First-principles data

When AgScTe2 [#156] is calculated with TASK, the computed band gap is 1.23 eV.

We ran r²SCAN on WAl [P-6m2] and found that its density of states within about 0.2 eV of the Fermi level is 0.558 states/eV per atom and its mean Fermi velocity is 6.681 10⁵ m/s.

We ran r²SCAN on Cd3Hg2S4Te [#160] (remark: without LO-TO splitting) and found that its highest zone-center phonon is 285 cm⁻¹.

When Ag2AuIn [#216] is calculated with LAK (remark: doubtful), the mean Fermi velocity is 13.82 10⁵ m/s.

When Co3Ni2Pd [#187] (under biaxial strain of -1.5% in the (11-20) plane) is calculated with GGA-PBEsol, the volume is 11.1 Å³ per atom.

We ran r²SCAN on Ga5N3As2 [R3m] (+1% biaxial strain in the (10-10) plane) and found that its lattice constant c is 44.20 Å, its density is 5.734 g/cm³, its mean distance to the nearest neighbour is 2.074 Å, its shortest distance from N to its first shell of neighbours is 1.940 Å, its longest distance from N to its first shell of neighbours is 2.113 Å and its strain normal to the (10-10) plane is -0.781 %.

We ran DFT-LDA on chalcopyrite AgGaS2 [I-42d] and found that its formation energy is -0.59 eV per atom. As measured, it has a formation enthalpy of -302.8 kJ/mol, or -0.7846 eV/atom (298 K, EMF).

We ran r²SCAN on PtCu2In [I-4m2] and found that its phonon-limited resistivity at 300 K is 7.1 μΩ cm.

We ran GGA-PBEsol on CaAl2S4 [Cccm] and found that its formation energy is -1.44 eV per atom.

We ran HSE12 on CLu8Si5 [#82] and found that its computed band gap is 0.00 eV.

We ran GGA-PBEsol on CrFeHf2Mn2 [#12] and found that its density of states within about 0.2 eV of the Fermi level is 0.907 states/eV per atom, its spin polarisation near the Fermi level is 14.09 %, its shear modulus (Hill average) is 75.42 GPa, its Young's modulus (Hill average) is 200.3 GPa, its largest spin moment on one atom is 1.220 μB and its Poisson's ratio (Hill average) is 0.328.

We ran GGA-PBEsol on GeHfO8Ti2 [#47] and found that its formation energy is -2.81 eV per atom.

We ran mBEEF on Pt2MgGa [P4/mmm] (on the lattice of Pt2AgGa) and found that its density of states within about 0.2 eV of the Fermi level is 0.219 states/eV per atom.

We ran r2SCAN+SOC on CoTa2 [#140] (+2% (110) biaxial strain, out-of-plane dimension fixed) and found that its energy relative to the unstrained cell is 18.98 meV/atom and its mean in-plane stress, positive in tension is 9.364 GPa.

We ran r²SCAN on Ga2In2N3As [Cm] and found that its volume is 16.0 Å³ per atom.

When BaTe2Y [#123] is calculated with GGA-PBEsol, the density of states within about 0.2 eV of the Fermi level is 0.429 states/eV per atom, the mean Fermi velocity is 6.325 10⁵ m/s, the shear modulus (Hill average) is 23.74 GPa, the Young's modulus (Hill average) is 60.96 GPa, the elastic constant C11 is 75.90 GPa and the elastic constant C12 is 56.50 GPa.

We ran MACE-MPA-0 (machine-learned potential) on AlInN3Sc [#12] and found that its volume is 11.0 Å³ per atom.

We ran MS-PBEl on CNi6Zn2 [#225] and found that its density of states within about 0.2 eV of the Fermi level is 0.217 states/eV per atom.

We ran PET-OMat-S (machine-learned potential) on CGe3Pb2Sn2 [#25] and found that its volume is 27.8 Å³ per atom.

When HfNbSe3Te [P3m1] is calculated with MS0, the density of states within about 0.2 eV of the Fermi level is 0.495 states/eV per atom.

When Mo3Nb2Ti [#65] is calculated with r²SCAN, the density is 8.808 g/cm³, the mean distance to the nearest neighbour is 2.730 Å, the lattice constant a is 3.216 Å, the lattice constant b is 4.586 Å, the lattice constant c is 13.33 Å and the mean distance from the Ti site to its 8 nearest neighbours is 2.748 Å.

When O6ScTaZr [#102] is calculated with GGA-PBEsol, the electron effective mass is 1.37 electron masses.

When rock-salt MgSe [Fm-3m] (-4.5% uniaxial strain along [111]) is calculated with DD-r2SCANH, the computed band gap is 3.02 eV. As measured, unstrained MgSe (zincblende, F-43m) has a band gap of 4.0 eV.

We ran LDA (VWN) on C3Nb4V2 [#164] (remark: doubtful) and found that its density of states within about 0.2 eV of the Fermi level is 0.543 states/eV per atom.

We ran r2SCAN+D4+SOC on BIn4Sb5 [#44] (under biaxial strain of +1% in the (001) plane) and found that its volume is 31.2 Å³ per atom.

When AsGa3Sb2 [#186] is calculated with GGA-PBEsol, the lowest optical phonon at the zone centre (negative if imaginary) is 29.73 cm⁻¹, the mean lattice thermal conductivity at 300 K is 15.51 W/(m K), the lattice thermal conductivity across the c axis at 300 K is 17.36 W/(m K), the lattice thermal conductivity along the c axis at 300 K is 11.82 W/(m K) and the mean lattice thermal conductivity at 300 K with a single isotope of each element is 15.80 W/(m K).

When KTlCu4Nb2S8 [Pm] is calculated with r²SCAN, the volume is 23.5 Å³ per atom.

When Ga4STe5 [#8] is calculated with HSE (remark: doubtful: it includes the strain energy of another functional's geometry), the energy of mixing from Ga2S3 and Ga2Te3 in the I41md structure is -0.763 meV/atom.

When InZn [#12] is calculated with WC, the density of states within about 0.2 eV of the Fermi level is 0.331 states/eV per atom, the mean Fermi velocity is 13.70 10⁵ m/s, the Drude plasma energy (mean over directions) is 9.942 eV and the resistivity times mean free path, ρλ (mean over directions) is 7.690 10⁻¹⁶ Ω m².

We ran HSE on Al4As4BSb [#119] (+1.5% shear, axes [100] and [001]) and found that its computed smallest direct gap is 1.059 eV, its energy relative to the unstrained cell is 0.853 meV/atom and its shear stress is 0.824 GPa.

When B20 CoSi (uniaxially strained by +3% along [111]) is calculated with GFN1-xTB (tight binding) (remark: without LO-TO splitting), the highest zone-center phonon is 409 cm⁻¹. As measured, unstrained CoSi (B20 cubic, P213) has a highest zone-centre phonon of 423.4 cm⁻¹ (single crystal, 40 K, inelastic neutron scattering).

We ran BLYP on SnGeC2 [Cmmm] and found that its highest zone-centre vibration of the computed cell is 708.0 cm⁻¹.